DFT results

MgIn2O4 in Imma by GGA-PBEsol => theoretical band gap 1.39 eV
AlB2-type titanium diboride by DFT-LDA => volume 8.2 Å³ per atom [experimental value: volume = 8.59 Å³/atom (diffraction)]
monoclinic lutetium scandium sulfide LuSc$_2$S$_4$ in C2/m, monoclinic by SevenNet-l3i5 (machine-learned potential) => energy of formation -2.00 eV per atom
GeSi10C in P3m1, -2% biaxial strain in the (0001) plane by r2SCAN meta-GGA => volume 18.1 Å³ per atom
orthorhombic CBrN in Pmmn, orthorhombic, at a pressure of 6 GPa by HSE06+D3 => lattice constant a 3.526 Å, lattice constant b 5.159 Å, lattice constant c 5.560 Å, density 3.478 g/cm³, mean distance to the nearest neighbour 1.358 Å, shortest distance from N to its first shell of neighbours 1.155 Å [experimental value: CBrN (Pmmn) at ambient pressure: density = 2.015 g/cm³ (293 K)]
tetragonal Li$_2$HfZn$_3$ intermetallic in P4/mmm, tetragonal by GGA-PBEsol => bulk modulus 54 GPa
monoclinic Mg$_4$Pt$_3$AuGa$_2$ intermetallic in C2, monoclinic, +1% biaxial strain parallel to (001) by PET-OMAD-S (machine-learned potential) => lowest optical phonon at the zone centre (negative if imaginary) 50.13 cm⁻¹
MgGeZn3O5 in Imm2 by SOGGA => energy of formation -1.47 eV per atom